{"formula": "Cd3Zn3S2Se4", "sg": "Pm", "case": "(001) in-plane biaxial strain of +1.6%", "xc": "PBEsol", "atomic volume [Å³ per atom]": 24.5}
{"formula": "PtPd5", "sg": "C2/m", "xc": "EAM (force field)", "Voigt–Reuss–Hill shear modulus [GPa]": 59.24, "E_Hill [GPa]": 162.3, "Poisson's ratio (Voigt–Reuss–Hill average)": 0.370, "speed of sound (longitudinal, polycrystalline) [km/s]": 4.562, "speed of sound (shear waves, polycrystal) [km/s]": 2.074, "Θ_D (elastic) [K]": 284.7}
{"formula": "CuV3O8", "sg": "C2/m", "case": "(010) in-plane biaxial strain of -1%", "xc": "PBEsol", "remark": "doubtful", "atomic volume [Å³ per atom]": 12.4}
{"formula": "CoNi2In3", "sg": "P-3m1", "xc": "HSEsol", "magnetic moment [μ_B/atom]": 0.33}
{"formula": "ReNbS4", "sg": "R3m", "case": "lattice fixed to that of ReVS4", "expt.": "ReNbS4 (alloy, P-6m2): optical gap 1.03 eV (1 layer, FTIR absorption onset)", "xc": "rev-vdW-DF2", "calculated E_gap [eV]": 0.00}
{"formula": "V2SSe3", "sg": "Pmn21", "case": "-1.5% biaxial strain in the (001) plane", "xc": "r2SCAN+rVV10", "remark": "doubtful: the average over energy may be far from the value at the Fermi level itself, and can even change the other way", "DOS within ~0.4 eV of E_F [states/eV per atom]": 0.512}
{"formula": "Cu2InBSe4", "sg": "C2", "xc": "r2SCAN", "optical transition energy (median) [eV]": 4.525}
{"formula": "ScTaRuIn", "sg": "P4mm", "xc": "RPA@r2SCAN", "ΔH_f [eV/atom]": -0.32}
{"formula": "Pb2TiO4", "sg": "I4/mmm", "xc": "HSE06", "atomic volume [Å³ per atom]": 14.0}
{"formula": "BiSc3O6", "sg": "R-3", "xc": "TASK", "calculated direct band gap [eV]": 3.990}
{"formula": "CoPd6Al", "sg": "P4/mmm", "xc": "r2SCAN", "remark": "not the ground state", "magnetic moment [μ_B/atom]": 0.00}
{"formula": "Al7PAs4Sb2", "sg": "R3m", "xc": "HSE06", "calculated E_gap [eV]": 0.99}
{"formula": "LaPdMnGe2", "sg": "I-4m2", "case": "spins parallel", "xc": "PBEsol", "atomic volume [Å³ per atom]": 18.7}
{"formula": "Hg2ZnTe3", "sg": "Immm", "case": "on the lattice of Cd2ZnTe3", "xc": "r2SCAN+rVV10", "DOS within ~0.2 eV of E_F [states/eV per atom]": 0.513}
{"formula": "TiW2Al5", "sg": "P4/mmm", "xc": "EAM (force field)", "elastic stiffness constant C44 [GPa]": 34.35, "Poisson's ratio (Voigt–Reuss–Hill average)": 0.386}
{"formula": "Ti2SSe3", "case": "sheet", "xc": "LDA", "WF [eV]": 5.65}
{"formula": "RbHgTlCl6", "sg": "P312", "case": "lattice fixed to that of CsHgTlCl6", "xc": "r2SCAN", "calculated E_gap [eV]": 2.49}
{"formula": "γ-lead tetragermanate", "case": "uniaxially strained by +3.6% along [100], zero transverse strain", "xc": "PBEsol", "electron effective mass [m0]": 1.42}
{"formula": "Sr4Ir4Ga2PbGe", "sg": "I4mm", "xc": "PBEsol", "DOS within ~0.4 eV of E_F [states/eV per atom]": 0.497}
{"formula": "HfPdAg", "sg": "I4mm", "xc": "rSCAN", "atomic volume [Å³ per atom]": 17.5}
{"formula": "Ir8Te5S7", "sg": "P1", "case": "+2.4% biaxial strain in the (001) plane", "xc": "M11-L", "photon energy at which the absorption coefficient reaches 10 μm⁻¹ [eV]": 1.565, "reflectivity at 589 nm [%]": 41.61, "index of refraction at 589 nm": 4.388, "extinction coefficient κ (λ = 589 nm)": 1.014, "index of refraction at 193 nm": 2.021, "extinction coefficient κ (λ = 193 nm)": 1.907}
{"formula": "Cd5BeSSe5", "sg": "P3m1", "xc": "r2SCAN", "atomic volume [Å³ per atom]": 26.5}
{"formula": "Sr3NiN2O", "sg": "P4/mmm", "case": "on the lattice of Ba3NiN2O", "xc": "SOGGA", "magnetic moment [μ_B/atom]": 0.28}
{"formula": "Mg2TiAl", "sg": "P4/mmm", "xc": "MACE-MPA-0 (machine-learned potential)", "remark": "without LO-TO splitting", "highest Γ-point phonon frequency [1/cm]": 301}
{"formula": "molybdenum diphosphide", "sg": "Cmc21", "xc": "HSE06", "DOS within ~0.2 eV of E_F [states/eV per atom]": 0.116, "Voigt–Reuss–Hill shear modulus [GPa]": 148.2, "E_Hill [GPa]": 355.0, "E − E(C2/m) [meV per atom]": -40.62, "Poisson's ratio (Voigt–Reuss–Hill average)": 0.198, "speed of sound (longitudinal, polycrystalline) [km/s]": 8.051}
{"formula": "Fe5PtNi6", "sg": "Cmmm", "xc": "PET-OMat-S (machine-learned potential)", "ΔH_f [eV/atom]": -0.09}
{"formula": "Mg2GdPt9", "sg": "R-3m", "xc": "MS-B86bl", "magnetic moment [μ_B/atom]": 0.59}
{"formula": "TlPbIBr2", "sg": "Cmc21", "xc": "PET-OMat-S (machine-learned potential)", "ΔH_f [eV/atom]": -0.97}
{"formula": "C13H9BrN2O2Se", "sg": "P21/c", "xc": "optPBE-vdW", "remark": "doubtful", "orientationally averaged effective hole mass (harmonic average) [m0]": 6.001}
{"formula": "neptunium(IV) oxide", "sg": "Fm-3m", "xc": "PET-OMat-S (machine-learned potential)", "Voigt–Reuss–Hill shear modulus [GPa]": 76.95, "E_Hill [GPa]": 201.7, "elastic stiffness constant C11 [GPa]": 343.9, "elastic stiffness constant C12 [GPa]": 93.89, "elastic stiffness constant C44 [GPa]": 55.02, "Poisson's ratio (Voigt–Reuss–Hill average)": 0.310}
{"formula": "CrRhPtPd", "sg": "P4mm", "case": "(100) in-plane biaxial strain of +3%", "xc": "PBEsol", "magnetic moment [μ_B/atom]": 0.00}
{"formula": "Sr3IrO6", "sg": "Fm-3m", "xc": "MACE-MPA-0 (machine-learned potential)", "lowest zone-center optical phonon frequency (negative if imaginary) [1/cm]": -187.8}